[r2SCAN] tetragonal tristrontium silicate (1 0 1) (I4/mcm, No. 140): surface energy = 1.04 J/m²
[Meep, on r²SCAN+rVV10] La4Bi2O (I4/mmm): wire-grid extinction ratio at 193 nm = 11.5 dB, wire-grid transmittance at 193 nm = 25 %
[HSE06] rhombohedral bismuth telluride: volume = 36.4 Å³ per atom; vs measured: volume 33.95 Å³/atom (diffraction)
[r²SCAN+rVV10] trigonal Cs2Ga6Ge3Te14 (20-21) (P-3m1, No. 164): surface energy = 0.39 J/m²
[r2SCAN] hexagonal erbium rhodium germanide (Er2Rh12Ge7) (P-6, No. 174), (12-31) slab: surface energy = 1.68 J/m²
[r²SCAN+rVV10, without spin-orbit coupling, over all directions] RaIn2P2 (P63/mmc): electron effective mass = 0.07 electron masses
[an optimally tuned hybrid (PBE-based)] CsRbO2 (P-62m): tuned share of exact exchange at short range = 35.5 %, spread of the Wannier function that it's tuned on = 1.99 Å²
[Boltzmann equation in r²SCAN+rVV10] stannite CuZn2GaS4: share of the lattice thermal conductivity that is tunnelling between modes at 300 K by the Boltzmann equation in r2SCAN = 1.05 %, ratio of the best direction's lattice thermal conductivity to the worst's at 300 K by the Boltzmann equation in r2SCAN = 1.06, lattice thermal conductivity in its worst direction at 300 K by the Boltzmann equation in r2SCAN = 17.24 W/(m K), mean width of the phonons, as a share of their frequency, at 300 K by the Boltzmann equation in r2SCAN = 1.91 %, mean lattice thermal conductivity at 300 K by the Boltzmann equation in r2SCAN = 17.59 W/(m K)
[r2SCAN] orthorhombic scandium hafnium nitride (ScHf3N) (Pmn21, No. 31): shear modulus = 69 GPa, Young's modulus = 173 GPa
[Boltzmann equation in r²SCAN, with Te's mass set to 32.1] monoclinic Cu2ZnSiTe2S2 (C2, No. 5), temperature: 300, mass of: Te, mass: 32.1: share of the lattice thermal conductivity that is tunnelling between modes at 300 K by the Boltzmann equation in r2SCAN, with one element's mass changed = 1.91 %, share of the heat-carrying phonons' scattering that is by four-phonon collisions at 300 K by the Boltzmann equation in r2SCAN, with one element's mass changed = 12.8 %, free path beyond which half of the heat is carried at 300 K by the Boltzmann equation in r2SCAN, with one element's mass changed = 161.8 nm, lattice thermal conductivity along a at 300 K by the Boltzmann equation in r2SCAN, with one element's mass changed = 6.55 W/(m K), lattice thermal conductivity along b at 300 K by the Boltzmann equation in r2SCAN, with one element's mass changed = 6.22 W/(m K), lattice thermal conductivity along c at 300 K by the Boltzmann equation in r2SCAN, with one element's mass changed = 6.29 W/(m K)
[r2SCAN] tetragonal intermetallic VFeCo4Ga2 (I41/amd, No. 141): shear modulus = 108 GPa, Young's modulus = 276 GPa
[r²SCAN with the gap of HSE06, with independent particles] Sr2YTaO6 (P21/c): highest principal long-wave refractive index = 1.96, energy of the single oscillator that stands for its dispersion = 9.8 eV